DFT results

## realgar (As4S4) (P21/c)
r2SCAN+rVV10 results
cell volume per atom: 25.0 A^3/atom
experimental value: volume = 24.91 Å³/atom (293 K, diffraction)

## Ga9Pd2Sr3 (Immm, No. 71)
r2SCAN+rVV10 results
cell volume per atom: 19.8 A^3/atom

## O6Sc3V (Ibca, No. 73)
r2SCAN+U results
cell volume per atom: 11.5 A^3/atom

## La3Ni2Si3 (Cmcm, No. 63)
r²SCAN results
cell volume per atom: 21.9 A^3/atom

## Zr3O2 (R-3m)
r2SCAN+rVV10 results
cell volume per atom: 14.3 A^3/atom

## CaGaLa (P6_3/mmc, No. 194)
r²SCAN results
cell volume per atom: 28.8 A^3/atom

## MgCd4Te5 (I-4)
r2SCAN+rVV10 results
cell volume per atom: 34.3 A^3/atom

## CoO36Y17Zr6 (P1, No. 1)
r²SCAN results
cell volume per atom: 14.4 A^3/atom

## CaRh6Sb4 (P-6m2, No. 187)
r2SCAN+rVV10 results
cell volume per atom: 18.0 A^3/atom

## CaGeLa (P6_3/mmc, No. 194)
r2SCAN+rVV10 results
cell volume per atom: 27.2 A^3/atom

## CsDyW2O8 (P2/c)
r2SCAN+rVV10 results
cell volume per atom: 15.8 A^3/atom

## C3Mo2Ti2 (R-3m, No. 166)
r²SCAN results
cell volume per atom: 11.1 A^3/atom

## AlTe (P6_3/mmc, No. 194)
rev-vdW-DF2 results
cell volume per atom: 31.4 A^3/atom

## Ta3ZnN (Cmcm)
r²SCAN results
cell volume per atom: 14.2 A^3/atom

## chalcopyrite AgInTe2, spin-paired calculation
r2SCAN+rVV10 results
cell volume per atom: 33.4 A^3/atom
experimental value: AgInTe2 (I-42d): volume = 33.02 Å³/atom (diffraction)

## Mn3Si2V3 (R3m, No. 160)
r²SCAN results
cell volume per atom: 11.8 A^3/atom